Calculated properties

[r2SCAN] CdCN2 (space group R-3m): mean electronic relative permittivity = 4.143, long-wavelength refractive index (mean over directions) = 2.035, birefringence (extraordinary less ordinary index) = 0.648
[r2SCAN] Al₂Ga₃InP₂As₄ (space group P1): volume = 22.8 Å³/atom
[DSH] MgZnSSe (space group R3m): calculated band gap = 3.70 eV
[r2SCAN] NbSi (space group Pnma): volume = 15.3 Å³/atom
[r2SCAN] TaNb2N3 (space group P63/mmc): density of states within about 0.4 eV of the Fermi level = 0.194 states/eV per atom
[PBEsol] Hg₂ZnAu₆Pt₃ (space group Cmm2): energy of formation = -0.05 eV/atom
[PBEsol+SOC] Zn₄KP₂As (space group P4/mmm): bulk modulus = 40 GPa
[PBEsol] Ga₄MgP₄S (space group R3m), lattice parameters set to CdGa₄P₄S values (remark: doubtful): mean electronic relative permittivity = 9.300, long-wavelength refractive index (mean over directions) = 3.050
[r2SCAN] SnSTe (space group F-43m): volume = 29.3 Å³/atom
[PBEsol] WCoCu (space group Imm2): energy of formation = 0.14 eV/atom
[LDA] zinc-blende AlN, uniaxial [110] strain of -3%: static permittivity = 8.2; vs experimental value: AlN (F-43m): static permittivity 8.07 (film, from the ellipsometric dielectric function)
[r2SCAN+SOC] TiRh5 (space group Cmmm): density of states within about 0.2 eV of the Fermi level = 1.003 states/eV per atom
[PET-MAD-S 1.6 (machine-learned potential)] In₄As₃Bi (space group Amm2) (remark: without LO-TO splitting): top optical phonon = 210 cm-1
[r2SCAN] GaAsS₃Se (space group P1): energy of formation = -0.35 eV/atom
[AM05] shirokshinite (Mg₂NaKSi₄O₁₀F₂), uniaxially strained by -4.5% along [100], zero transverse strain: calculated band gap = 5.64 eV
[r2SCAN+D4] cubic perovskite SrSiO₃, P = 5 GPa: volume = 9.5 Å³/atom; vs experimental value: SrSiO3 (C2/c) at ambient pressure: volume 14.87 Å³/atom (293 K, diffraction)